DFT results

Sn₃Br₂I₄ in P-3m1, under 2 GPa pressure
functional: r²SCAN0
calculated band gap: 2.82 eV

KLaSn₂O₆ in P4/mmm
functional: DFT (r2SCAN)
calculated band gap: 2.26 eV

Ca₄Cu₂S₅O in C2/m
functional: hybrid DFT (HSE06)
remark: doubtful
calculated band gap: 0.27 eV

SrZrSbAsO₈ in Cm
functional: MS2
calculated band gap: 3.40 eV

C₁₀H₂₂MnN₄O₁₆P₄ in P-1, under 7.5 GPa pressure
functional: r²SCAN+rVV10
calculated band gap: 2.66 eV

In₄SnSe₈ in R3m
functional: LAK
calculated band gap: 0.43 eV

Ag₂ZnSiSe₂Te₂ in C2
functional: BEEF-vdW
calculated band gap: 0.23 eV

cubic antiperovskite Ca3GeO in Pm-3m, +1% biaxial strain in the (001) plane
functional: hybrid DFT (HSE06)
calculated band gap: 0.47 eV
measured: unstrained Ca3GeO (Imma): band gap 0.8 eV (powder, diffuse reflectance)

Ta₄VPd in Amm2, uniaxial [100] strain of +2%
functional: SOGGA
calculated band gap: 0.00 eV

TiPt₂Al in P4/mmm, biaxially strained by -3% in the (001) plane
functional: hybrid DFT (HSE06)
calculated band gap: 0.00 eV

RuNi₃Cu₂ in P3m1
functional: PBEsol+DMFT
calculated band gap: 0.00 eV

In₃Cu₂Co₂Sb₃ in P3m1
functional: hybrid DFT (HSE06)
calculated band gap: 0.00 eV

NaPbSb in P63mc
functional: DFT (PBEsol)
calculated band gap: 0.00 eV

LaFe₂Zn₂C in P4/mmm
functional: r²SCAN+rVV10
calculated band gap: 0.00 eV

CoCu₂Al₃ in P4/mmm
functional: LAK
calculated band gap: 0.00 eV

V₄AuAsO₂ in P-6m2, lattice parameters set to Ti₄AuAsO₂ values
functional: PBEsol+U
calculated band gap: 0.00 eV

NbMoCo₈Al₂ in P3m1
functional: DFT (r2SCAN)
calculated band gap: 0.00 eV

Hf2Nb2WC5 in R3m, -0.8% biaxial strain in the (0001) plane
functional: hybrid DFT (HSE06)
calculated band gap: 0.00 eV

Hg4Zn2SeTe5 in Cm
functional: DFT (PBEsol)
calculated band gap: 0.00 eV

Sn₃As₄ in P-43m, under 3 GPa pressure
functional: DFT (r2SCAN)
calculated band gap: 0.80 eV

KOsOBr₄ in C2/m, uniaxial [001] strain of -1.6%
functional: rev-vdW-DF2
calculated band gap: 0.00 eV

Pb4SSeTe2 in Imma, +4.5% shear strain between [010] and [001]
functional: PBEsol0
calculated band gap: 1.25 eV

RbNbI₅Cl in P1
functional: DFT (PBEsol)
calculated band gap: 0.65 eV

Cs3AsF6 in Fm-3m
functional: PBE0
calculated band gap: 6.18 eV

ScIn₂YN₄ in Pmm2
functional: SOGGA
calculated band gap: 0.82 eV

CaCuAsF in P4/nmm, uniaxial [100] strain of -1%
functional: hybrid DFT (HSE06)
calculated band gap: 0.00 eV

CH₈N₄O₄Te in P-1, (100) plane strained biaxially by +2%, remaining dimensions unchanged
functional: RS-DDH
calculated band gap: 6.28 eV

Sb₂As₂Te₃ in Pm, under 6 GPa pressure
functional: rev-vdW-DF2
calculated band gap: 0.00 eV

Ba₃NiRu₂Ir₃As₆ in F222, biaxially strained by +1.2% in the (100) plane
functional: DFT (PBEsol)
calculated band gap: 0.00 eV

TaNbVO6 in Cm, spins up-up-down
functional: hybrid DFT (HSE06)
calculated band gap: 1.69 eV

HfNbTaTiC4 in P-1, -2.4% biaxial strain in the (100) plane
functional: DFT (r2SCAN)
calculated band gap: 0.00 eV

PtIrNi in P3m1, on the lattice of PtCoNi
functional: DFT (r2SCAN)
calculated band gap: 0.00 eV